1. Rh2Ni3 (R-3m): GGA-PBEsol density of states within about 0.2 eV of the Fermi level 1.634 states/eV per atom, spin polarisation near the Fermi level -31.12 %, largest spin moment on one atom 0.774 μB
2. wolframite-type MgMoO4 (P2/c), Pb substituting for Mg, 1 in 4: r2SCAN+rVV10 theoretical widest gap near the Fermi level 1.812 eV, theoretical gap between filled and empty levels 1.812 eV; vs observed: undoped MgMoO4 (C2/m): band gap 4.97 eV (single crystal, optical absorption edge)
3. tetragonal Al3Fe2 (I4/mmm, No. 139): r²SCAN lattice constant a 2.917 Å, lattice constant c 14.21 Å
4. trigonal Al2C2Hf3Ta (P3m1, No. 156), neutral C_i center, pure-element reservoirs, 32-atom supercell: HSE (remark: doubtful: it includes the strain energy of another functional's geometry) defect formation energy 1.35 eV
5. tetragonal SSiY2 (I41/amd, No. 141), Cl_S center, 25% Cl-doped: r²SCAN lattice constant a 5.706 Å, lattice constant c 11.50 Å, mean distance from the doped site to its 6 nearest neighbours 2.940 Å, change in volume per atom 0.469 %
6. monoclinic O2Si (C2/m, No. 12), N_O center (site 2 of 8), 1 out of 24: SOGGA net spin moment of the cell 1 μB, largest spin moment on one atom 0.544 μB
7. tetragonal Cu4Mg5Pd(110) slab (P4/mmm, No. 123), 4.4 Å thick film: PET-OMat-S (machine-learned potential) surface energy 0.92 J/m2
8. rhombohedral AsClSr2(10-10) slab (R-3m, No. 166), 7.7 Å thick film: HISS (remark: doubtful: it includes the strain energy of another functional's geometry) surface energy 0.77 J/m2
9. cubic NbO6Pb2Ti (Fm-3m, No. 225), Bi_Pb center, 1 out of 8: r²SCAN substitution energy 2.56 eV
10. Cd2STe (Pmc21), (010) surface, 22.5 Å film: MS1 (remark: doubtful: it includes the strain energy of another functional's geometry) surface energy 0.23 J/m2
11. trigonal BaO6OsPb (P312, No. 149), neutral Pb_i center, supercell of 27 atoms: mBJ net spin moment of the cell 2 μB, largest spin moment on one atom 0.608 μB
12. L12 Ni3Sn (Pm-3m, No. 221), Ru_Sn center, 1 out of 8: r²SCAN substitution energy 1.51 eV
13. monoclinic Al9TaTi2(100) slab (C2/m, No. 12), 20.5 Å thick film: GGA-PBEsol surface energy 1.72 J/m2
14. orthorhombic Ge6Ta2W(001) slab (C222, No. 21), 6.7 Å thick film: HSE density of states within about 0.2 eV of the Fermi level 0.515 states/eV per atom
15. cubic BiIrTe (P213, No. 198): GGA-PBEsol volume 23.1 Å³/atom
16. tetragonal In8Sr(100) slab (I4/mmm, No. 139), 19.6 Å thick film: GGA-PBEsol theoretical band gap 0.00 eV
17. tetragonal GaHf2Pt9 (P4/mmm, No. 123): optB88-vdW density of states within about 0.4 eV of the Fermi level 0.377 states/eV per atom
18. hcp Cd (P63/mmc, No. 194), neutral Va_Cd center, supercell of 36 atoms: r²SCAN mean outward shift of the defect site's first shell of neighbours -0.111 Å, largest shift of a host atom 0.192 Å
19. monoclinic Ag2GeTe3 (Cc, No. 9): mBEEF (remark: doubtful: it includes the strain energy of another functional's geometry) energy of formation -0.15 eV/atom
20. cubic AgSbSn (F-43m, No. 216): GGA-PBEsol lowest optical phonon at the zone centre (negative if imaginary) 72.18 cm⁻¹
21. H3CuZnO3Cl (P21/m), neutral H vacancy (site 1 of 2), 36-atom cell, from the pure elements: HSE (remark: doubtful: it includes the strain energy of another functional's geometry) defect formation energy 2.96 eV
22. tetragonal AuIn3Pd4 (P4/mmm, No. 123), neutral In_Pd center (site 2 of 2), supercell of 32 atoms: r²SCAN mean outward shift of the defect site's first shell of neighbours 0.116 Å, largest shift of a host atom 0.309 Å
23. orthorhombic CuRb2S4V(010) slab (Fddd, No. 70), 9.9 Å thick film: HSE mean distance to the nearest neighbour 2.433 Å, distance between the film's outermost nuclei 9.057 Å, shortest distance between two atoms 2.128 Å
24. hexagonal B8Nb7Ru6 (P6/m, No. 175), Al_B center (6-fold site), 1 out of 16: r²SCAN lattice constant a 9.567 Å, lattice constant c 3.158 Å, mean distance from the doped site to its 6 nearest neighbours 2.390 Å, change in volume per atom 1.937 %
25. monoclinic Bi3SSbTe5 (Cm, No. 8), neutral Va_Bi center (site 2 of 3), supercell of 30 atoms: rVV10 (remark: doubtful) net spin moment of the cell 0.963 μB
26. MoVC2 (P-3m1), (10-10) surface, 5.0 Å film: HSE theoretical band gap 0.00 eV
27. Cs5HF4 (I4/m), (110) surface, 6.7 Å film: optPBE-vdW ionization energy 3.38 eV
28. orthorhombic Co2Ga3Sr (Cmcm, No. 63): SCAN+rVV10 density of states within about 0.4 eV of the Fermi level 0.682 states/eV per atom
29. tetragonal AuBa2Mg(110) slab (P4/mmm, No. 123), 8.5 Å thick film: PET-OMat-S (machine-learned potential) surface energy 0.32 J/m2
30. monoclinic AlCo2NiPt2 (C2/m, No. 12): GGA-PBEsol net moment 0.62 μB/atom
31. SbSc2, (101)-oriented film, ~7 Å thick, outermost Sc replaced by Lu: GGA-PBEsol work function 3.23 eV
32. CaZnAsCl (R-3m): PET-OMAD-S+D3(BJ) (machine-learned potential) shear modulus (Hill average) 25.29 GPa, Young's modulus (Hill average) 63.32 GPa, elastic constant C11 103.4 GPa, elastic constant C12 36.66 GPa, elastic constant C13 24.24 GPa, elastic constant C33 44.25 GPa